compound & symmetry & system & functional & remark & result & experimental value \\
\hline
SnTiBa$_{2}$Se$_{6}$ & No. 225 & - & GGA-PBEsol & - & longitudinal speed of sound in a polycrystal 3.862 km/s; transverse speed of sound in a polycrystal 1.975 km/s; elastic Debye temperature 219.1 K & - \\
CdSbBr & No. 11 & - & rVV10 & - & bulk modulus 24 GPa & - \\
Al$_{3}$Ga$_{4}$NSb$_{6}$ & No. 160 & - & r2SCAN+D3(BJ) & doubtful: it includes the strain energy of another functional's geometry & formation energy -0.07 eV per atom & - \\
La$_{2}$AsSb & No. 123 & - & HSE06 hybrid DFT & - & elastic constant C33 147.1 GPa; elastic constant C44 27.20 GPa; Poisson's ratio (Hill average) 0.241; longitudinal speed of sound in a polycrystal 4.304 km/s; transverse speed of sound in a polycrystal 2.513 km/s; elastic Debye temperature 260.6 K & - \\
Ti$_{3}$WN$_{4}$ & No. 25 & - & optB88-vdW & - & magnetic moment 0.21 μB per atom & - \\
InGeO3 & P-31m & - & r2SCAN+D3(BJ) & without LO-TO splitting & highest zone-center phonon 779 cm⁻¹ & - \\
AlIn$_{2}$As$_{2}$N & No. 44 & - & PET-OMat-S (machine-learned potential) & - & lowest optical phonon at the zone centre (negative if imaginary) 33.29 cm⁻¹ & - \\
Ge$_{3}$C & No. 160 & - & GGA-PBEsol & doubtful & Drude plasma energy (along c) 1.365 eV & - \\
SnBaS$_{3}$ & No. 12 & - & GGA-PBEsol & - & bulk modulus 42 GPa & - \\
Sr2CaAu & P4mm & - & SevenNet-0 (machine-learned potential) & - & elastic constant C44 5.67 GPa; Poisson's ratio (Hill average) 0.345; longitudinal speed of sound in a polycrystal 2.635 km/s; transverse speed of sound in a polycrystal 1.281 km/s; elastic Debye temperature 127.9 K & - \\
CdHg2ZnTe4 & Pmm2 & - & GGA-PBEsol & - & volume 32.7 Å³ per atom & - \\
LaZrBiO6 & P312 & - & r2SCAN meta-GGA & - & computed smallest direct gap 2.532 eV & - \\
AlB3P2Sb2 & Cmm2 & at 12 GPa & r2SCAN meta-GGA & - & density of states within about 0.2 eV of the Fermi level 0.035 states/eV per atom & - \\
Au2In2Te3Se & P1 & - & GGA-PBEsol & - & longitudinal speed of sound in a polycrystal 2.322 km/s; transverse speed of sound in a polycrystal 1.261 km/s; elastic Debye temperature 136.9 K & - \\
Cu$_{3}$PtRh$_{2}$ & No. 38 & +4.5% shear deformation between [100] and [010] & r2SCAN+SOC & - & density of states within about 0.2 eV of the Fermi level 1.068 states/eV per atom; energy relative to the unstrained cell 8.123 meV/atom; shear stress 4.506 GPa & - \\
wurtzite GaN & - & +2% biaxial strain parallel to (10-10) & r2SCAN meta-GGA & - & lattice constant c 5.298 Å; density 5.914 g/cm³; mean distance to the nearest neighbour 1.956 Å; shortest distance from Ga to its first shell of neighbours 1.956 Å; longest distance from Ga to its first shell of neighbours 1.985 Å; strain normal to the (10-10) plane -1.190 % & unstrained GaN (hexagonal, P63mc): a = 3.189, c = 5.182 Å (300 K); unstrained GaN (wurtzite, P63mc): density 6.15 g/cm³ (300 K) \\
MoNbTaP$_{3}$ & No. 8 & - & HSE06 hybrid DFT & doubtful: it includes the strain energy of another functional's geometry & formation energy -0.98 eV per atom & - \\
Sn$_{3}$Zn$_{4}$GeN$_{8}$ & No. 1 & - & HSE12s & without LO-TO splitting & highest zone-center phonon 752 cm⁻¹ & - \\
Mo$_{2}$ZrTe$_{6}$ & No. 162 & - & PBEsol+DMFT & - & largest lasting moment of a d shell in the paramagnet 0.531 μB; largest instantaneous moment of a d shell 1.964 μB; mass enhancement of the quasiparticles 1.320 & - \\
GaS & No. 166 & - & DFT-LDA & - & volume 20.9 Å³ per atom & GaS (P63/mmc): volume 21.57 Å³/atom (diffraction) \\
CaC$_{2}$ & No. 136 & - & HSE06 hybrid DFT & - & computed band gap 3.19 eV & - \\
MnW$_{2}$S$_{4}$Se$_{2}$ & No. 156 & - & optB88-vdW & not the ground state; doubtful: it includes the strain energy of another functional's geometry & formation energy -0.75 eV per atom & - \\
ZrGeSiN4 & Imma & - & r2SCAN meta-GGA & - & electron effective mass 0.40 electron masses & - \\
Ga$_{2}$BaSe$_{4}$ & No. 87 & - & HSE06 hybrid DFT & - & computed smallest direct gap 3.470 eV & - \\
TiNi2In & Fm-3m & - & PET-OMAD-S (machine-learned potential) & - & longitudinal speed of sound in a polycrystal 5.025 km/s; transverse speed of sound in a polycrystal 2.264 km/s; elastic Debye temperature 317.1 K & - \\
ZrNbSn & I4/mmm & - & r2SCAN+D3(BJ)-ATM & - & formation energy -0.49 eV per atom & - \\
InSc$_{2}$YN$_{4}$ & No. 160 & - & GGA-PBEsol & - & density 5.921 g/cm³; mean distance to the nearest neighbour 2.284 Å; lattice constant a 3.278 Å; lattice constant c 31.61 Å; mean distance from the In site to its 6 nearest neighbours 2.324 Å & - \\
monoclinic Ga$_{2}$O$_{3}$ & - & -2% biaxial strain parallel to (001) & SevenNet-l3i5 (machine-learned potential) & - & volume 10.7 Å³ per atom & unstrained Ga2O3 (C2/m): volume 10.44 Å³/atom (273 K, diffraction) \\
BeCa2O3 & Imm2 & - & MACE-MPA-0 (machine-learned potential) & doubtful & formation energy -2.71 eV per atom & - \\
VGaBa$_{2}$O$_{6}$ & No. 225 & - & LDA (VWN) & - & computed band gap 1.50 eV & - \\
Al$_{2}$STe$_{2}$ & No. 109 & - & GGA-PBEsol & - & hole mass (harmonic mean over directions) 0.330 m_e & - \\
Ga$_{2}$Li$_{2}$ScCa & No. 164 & - & HSE06 hybrid DFT & - & formation energy -0.36 eV per atom & - \\